Simulation summary

With r2SCAN fit to orders, we obtain for monoclinic SrCdOsO5 in #15 (transition: Néel) a MFA antiferromagnetic transition temperature T_N by energy-mapping analysis of 240 K, a θCW (fit to energies of magnetic configurations) of -213 K, a magnon bandwidth W from a fit to the energies of magnetic configurations of 66 meV and a magnon speed from a fit to the energies of magnetic configurations of 32.4 km s⁻¹.

With r2SCAN+U fit to orders, mean field, we obtain for tetragonal VOF2 in #129 (transition: Néel) a MFA antiferromagnetic transition temperature T_N by energy-mapping analysis of 99 K.

Calculations on monoclinic NiFeOF3 in #4 (transition: Néel) with r2SCAN+U fit to orders yield a MFA antiferromagnetic transition temperature T_N by energy-mapping analysis of 659 K, a θCW (fit to energies of magnetic configurations) of -686 K, a magnon bandwidth W from a fit to the energies of magnetic configurations of 77 meV and a magnon speed from a fit to the energies of magnetic configurations of 19.7 km s⁻¹.

With r2SCAN+rVV10 fit to orders, mean field, we obtain for tetragonal NaMnBi in #129 (transition: Néel) a MFA antiferromagnetic transition temperature T_N by energy-mapping analysis of 969 K.

Calculations on CsLiMn2As2 in P4mm (transition: Néel) with r2SCAN+rVV10 fit to orders, mean field yield a MFA antiferromagnetic transition temperature T_N by energy-mapping analysis of 1525 K.

Measurements on Ba2MnTeO6 (Fm-3m) find a Curie-Weiss temperature of -168 K (from the magnetic susceptibility, on a powder). With r2SCAN+U+rVV10 fit to orders, we obtain for cubic Ba2MnTeO6 in #225 (transition: Néel) a MFA antiferromagnetic transition temperature T_N by energy-mapping analysis of 72 K, a θCW (fit to energies of magnetic configurations) of -200 K, a magnon bandwidth W from a fit to the energies of magnetic configurations of 14 meV and a magnon speed from a fit to the energies of magnetic configurations of 8.9 km s⁻¹.

With r2SCAN fit to orders, we obtain for monoclinic Na2MnH2O in #9 (transition: Néel) a MFA antiferromagnetic transition temperature T_N by energy-mapping analysis of 1007 K, a θCW (fit to energies of magnetic configurations) of -1141 K, a magnon bandwidth W from a fit to the energies of magnetic configurations of 105 meV and a magnon speed from a fit to the energies of magnetic configurations of 40.8 km s⁻¹.

Calculations on tetragonal Mn4SiO6 in #82 (transition: Néel) with r2SCAN+U fit to orders yield a MFA antiferromagnetic transition temperature T_N by energy-mapping analysis of 311 K, a θCW (fit to energies of magnetic configurations) of -527 K, a magnon bandwidth W from a fit to the energies of magnetic configurations of 39 meV and a magnon speed from a fit to the energies of magnetic configurations of 11.5 km s⁻¹.